Computed values

Crystal; Space group; System; Functional; Remark; Result; experimental value
cubic MgBa2TeO6; Fm-3m; lattice parameters set to MgPb2TeO6 values; DFT-PBE; -; "average nearest-neighbor distance 2.142 angstrom; mean Ba-site bond distance (CN = 12) 2.855 angstrom"; -
NbWO5; Amm2; +1.2% biaxial strain in the (001) plane; DFT-PBE; -; "near-Fermi-level density of states (DOS, window half-width ≈ 0.2 eV) 0.475 states/eV per atom; energy relative to the unstrained structure 5.724 meV per atom; mean in-plane stress σ_∥ (positive = tensile) 5.448 GPa"; -
tetragonal silicon disulfide; -; lattice parameters set to GeS2 values; hybrid DFT (HSE06); -; calculated lowest direct bandgap 4.117 eV; -
rhombohedral Li2Zn2PAs; R3m; (0001) in-plane biaxial strain of +3.6%; HSE06@PBE; -; calculated band gap E_g 1.27 eV; -
PtNiGe2; Pmc21; -1.2% biaxial strain in the (001) plane; DFT-PBE; -; "longest Ni–X distance (X = first-shell neighbor) 2.544 angstrom; strain component in the direction normal to (001) 1.463 %"; -
sudburyite (palladium antimonide); -; -; DFT-PBE; -; cell volume per atom 21.1 Å³ per atom; volume 20.10 Å³/atom (diffraction)
trigonal GaAlNP; P3m1; -; DFT (LDA); -; lowest optical phonon frequency at Γ (imaginary shown as negative) 112.4 cm⁻¹; -
orthorhombic iron(II) disulfide (FeS2); Pnnm; lattice parameters set to FeSe2 values; PET-MAD-S 1.6 (machine-learned potential); -; "G_H 69.67 GPa; Young's modulus (Voigt–Reuss–Hill average) 145.5 GPa; ν_VRH 0.044; longitudinal wave velocity of the polycrystalline aggregate 6.034 km/s; S-wave velocity of the polycrystalline material 4.166 km/s; θ_D from elastic constants 529.6 K"; "unstrained FeS2 (phase not stated): Debye temperature 645 K (100 to 300 K, calorimetric, chosen to fit specific heat at 100-300 K); unstrained FeS2 (pyrite, Pa-3): shear modulus 125.7 GPa (single crystal, 298 K), Young's modulus 299.9 GPa, Poisson's ratio 0.16, longitudinal speed of sound 7910 m/s, transverse speed of sound 5.166 km/s"
TlAlSe2; I4/mcm; +0.75% biaxial strain in the (100) plane; DFT-PBEsol; -; calculated lowest direct bandgap 0.386 eV; -
tetragonal B3P2As; I-4m2; [100] axis strained uniaxially by +0.5%; DFT-PBEsol; -; calculated band gap E_g 0.92 eV; -
Ga2TeSe; R-3m; -; PET-OMat-S (machine-learned potential); -; cell volume per atom 23.8 Å³ per atom; -
Pt3Ni4; C2/m; spins alternating (010) planes; DFT-PBE; doubtful; near-Fermi-level density of states (DOS, window half-width ≈ 0.4 eV) 1.897 states/eV per atom; -
tetragonal Ga4Sn3Pb; I-42m; -; revPBE+D3(BJ); doubtful; near-Fermi-level density of states (DOS, window half-width ≈ 0.2 eV) 0.490 states/eV per atom; -
monoclinic Ge2InSbTe5; Cm; -; DFT-PBE; doubtful: it includes the strain energy of another functional's geometry; heat of formation -0.09 eV/atom; -
trigonal TiMo3CN3; P3m1; (0001) in-plane biaxial strain of -1.6%; DFT (r2SCAN); -; strain component in the direction normal to (0001) 0.747 %; -
Ba3Ga3Si2VO14; P321; -; DFT (LDA); -; heat of formation -2.90 eV/atom; -